Calculations on KRb₅O₂Te (P4/mmm) with HISS yield a calculated band gap of 1.66 eV.

Calculations on Au₄AgBa₂As₃ (P4̄m2) (on the lattice of Ba2AgAu4Sb3) with PBEsol yield a calculated band gap of 0.00 eV.

Calculations on InGaMgO4 (R3m) with HSE06 yield a calculated band gap of 3.73 eV.

Calculations on Ga₂InScN₄ (C2/m) with TASK yield a calculated band gap of 2.51 eV.

With HSE06, we obtain for Au₄RbK₅BrCl (Imm2) a calculated band gap of 0.56 eV.

With LDA, we obtain for VHf₄S₆Se₄ (P3m1) a calculated band gap of 0.00 eV.

Calculations on Al₂GaScN₄ (P3m1) (+1% uniaxial strain along [0001]) with r2SCAN0 yield a calculated band gap of 4.99 eV.

With TASK, we obtain for BaLi₄Sb₂ (R3̄m) a calculated band gap of 1.63 eV.

Calculations on Ga₄SbAsBi₂ (I4̄) with WC yield a calculated band gap of 0.00 eV.

Calculations on Fe6AlGaGe4 (Immm) with HSE06 yield a calculated band gap of 0.00 eV.

Calculations on CuCo₂Nb (Fm3̄m) (-1.5% biaxial strain in the (001) plane) with HSE06 yield a calculated band gap of 0.00 eV.

Calculations on SnGe₃S₃Te (Pm) with HSE06 yield a calculated band gap of 0.85 eV.

With PBEsol, we obtain for Al₄LaY (F4̄3m) (on the lattice of YScAl4) a calculated band gap of 0.00 eV.

Calculations on LiAgNb2O6 (R3) with DSH yield a calculated band gap of 4.78 eV.

With r²SCAN, we obtain for RuLiBr₄ (I4̄) (remark: doubtful: a missing or small moment may come from starting with too little spin, or none) a calculated band gap of 0.68 eV.

With HSE03, we obtain for AlAu₈ (I4/mmm) a calculated band gap of 0.00 eV.

With MS2, we obtain for FeTi₅ (P4/mmm) a calculated band gap of 0.00 eV.

With SCAN, we obtain for tetragonal InAgS₂ (+2% uniaxial strain along [100], other dimensions held) a calculated band gap of 0.76 eV. As measured, unstrained InAgS2 (chalcopyrite, I-42d) has a band gap of 1.87 eV (300 K).

Calculations on Al₅In₂As₆Sb (R3m) (-1.5% biaxial strain in the (0001) plane) with HSE06 yield a calculated band gap of 0.25 eV.

Calculations on Ti₂CN (P3̄m1) with PBEsol+DMFT yield a calculated band gap of 0.00 eV.

Calculations on M'-TaYO₄ (P2/c) (-1% biaxial strain in the (010) plane) with DD-PBE0 yield a calculated band gap of 6.26 eV. Experimentally, TaYO4 (P2/c) has an optical gap of 5.1 eV (at an unstated temperature, from absorption and luminescence, on a powder).

Calculations on Pb₃O₄ (Pbam) (+1.5% biaxial strain in the (100) plane) with HSE06 yield a calculated band gap of 1.83 eV. In experiments on unstrained Pb3O4 (red lead, P42/mbc), the band gap is 2.14 eV.

Calculations on ZrTiSe6 (Pm) with HSE06+D3(BJ) yield a calculated band gap of 0.34 eV.

With HSE06+D3, we obtain for CuNCO (P2₁/m) a calculated band gap of 4.53 eV.